Calculated properties

When the (100) surface of Hf4Se (space group I-42d, No. 122) (thickness t = 16.5 Å) is calculated with optB88-vdW, the workfunction is 2.84 eV.

We ran r2SCAN+rVV10 on the (100) surface of SrPd2Al (space group Pmmn) (8.6 Å film) and found that its workfunction is 3.53 eV.

When the (010) surface of CuMoO4-III (space group P-1) (14.5 Å film) is calculated with BLYP (remark: not the ground state; doubtful), the workfunction is 6.44 eV.

We ran DFT (PBEsol) on the (11-20) surface of Zr4C2SbS (space group P-6m2, No. 187) (thickness t = 8.5 Å) and found that its workfunction is 3.63 eV.

We ran DFT (PBEsol) on the (110) surface of TiVMoPt (space group F-43m, No. 216) (thickness t = 8.7 Å) and found that its workfunction is 4.73 eV.

When a (10-10) film of Sc2Co3Al (about 9 Å thick (on the ordered crystal's own axes), with Ir for the outermost Co) is calculated with HSE06 hybrid DFT (remark: doubtful), the workfunction is 3.74 eV.

We ran rev-vdW-DF2 on a (110) slab of WRu2Si (thickness ≈ 8 Å, indices referred to the ordered cell) and found that its workfunction is 4.93 eV.

We ran WC on a (10-10) film of Ti2NiAl3 (about 9 Å thick (on the ordered crystal's own axes)) and found that its workfunction is 3.75 eV.

When the (10-11) surface of Au4Zn (space group R-3m, No. 166) (thickness t = 5.0 Å) is calculated with HSE06 hybrid DFT, the workfunction is 4.71 eV.

We ran DFT (PBEsol) on the (100) surface of MgAgCu2 (space group I-4m2, No. 119) (thickness t = 5.8 Å) (remark: doubtful) and found that its workfunction is 4.25 eV.

We ran DFT (PBEsol) on the (100) surface of Ta4Rh5 (space group I4/mmm, No. 139) (thickness t = 12.6 Å) and found that its workfunction is 4.37 eV.

We ran HSE06 hybrid DFT on the (10-11) surface of Sc4Co2Cu (space group R-3m, No. 166) (thickness t = 11.2 Å) and found that its workfunction is 3.00 eV.

We ran BEEF-vdW on the (10-10) surface of Sc6IrAs2 (space group P-62m, No. 189) (thickness t = 6.3 Å) and found that its workfunction is 3.36 eV.

We ran rev-vdW-DF2 on the (100) surface of ZrPd2Cu (space group Pmmn, No. 59) (thickness t = 6.8 Å) and found that its workfunction is 4.44 eV.

We ran r2SCAN meta-GGA on a (10-10) film of Sc6Zr2Ag (about 15 Å thick (on the ordered crystal's own axes), with Hf for the outermost Sc) and found that its workfunction is 3.81 eV.

When the (10-10) surface of PdNiCu2 (space group R-3m) (5.2 Å film) is calculated with HISS (remark: doubtful), the workfunction is 4.37 eV.

When the (001) surface of iron (space group Fm-3m, No. 225) (thickness t = 6.8 Å) is calculated with DFT-LDA, the workfunction is 5.11 eV. As measured, Fe (Im-3m) has a work function of 4.67 eV ((001) face).

When a (110) slab of Ta3W (film thickness ~9 Å) is calculated with DFT (PBEsol), the workfunction is 4.82 eV.

We ran r2SCAN meta-GGA on the (010) surface of TiW2NbO8 (space group Cmm2, No. 35) (thickness t = 10.3 Å) and found that its workfunction is 4.05 eV.

When a two-dimensional (2D) nanosheet of TaWS4 (space group Pmmn, No. 59) (layer count 2) is calculated with rVV10, the workfunction is 6.00 eV.

We ran DFT (PBEsol) on the (10-11) surface of CoPt4 (space group R-3m, No. 166) (thickness t = 7.1 Å) and found that its workfunction is 5.62 eV.

We ran DFT (PBEsol) on the (100) surface of Ni3Cu4 (space group C2/m) (4.1 Å film) and found that its workfunction is 4.76 eV.

When the (010) surface of AuNi3Sn3 (space group Cm) (8.0 Å film) is calculated with r2SCAN meta-GGA, the workfunction is 4.56 eV.

When the (11-20) surface of BaYPt2P2 (space group P-3m1) (8.2 Å film) is calculated with r2SCAN meta-GGA, the workfunction is 3.64 eV.

When the (10-10) surface of LaCuIn (space group P-62m, No. 189) (thickness t = 6.4 Å) is calculated with HSE06 hybrid DFT, the workfunction is 2.64 eV.

When a (001) slab of SrCuSn2 (roughly 9 Å in thickness, outermost Sn sites occupied by Al) is calculated with r2SCAN meta-GGA, the workfunction is 3.63 eV.

When a (100) film of CaFe2SiP (about 8 Å thick, with Sr for the outermost Ca) is calculated with DFT (PBEsol), the workfunction is 3.55 eV.

When the (10-10) surface of Hf6ZrTi2 (space group P6/mmm, No. 191) (thickness t = 16.8 Å) is calculated with r2SCAN meta-GGA, the workfunction is 3.33 eV.

We ran DFT (PBEsol) on the (100) surface of LaPd5Al2 (space group I4/mmm, No. 139) (thickness t = 6.2 Å) and found that its workfunction is 4.02 eV.

When the (100) surface of CoPtCu2 (space group I4/mmm, No. 139) (thickness t = 5.5 Å) is calculated with DFT (PBEsol), the workfunction is 4.92 eV.

We ran DFT-LDA on the (311) surface of alpha-polonium (thickness t = 5.0 Å) (remark: doubtful) and found that its workfunction is 5.18 eV.

We ran HSE06 hybrid DFT on a (100) slab of PdPb2 (film thickness ~14 Å) and found that its workfunction is 3.81 eV.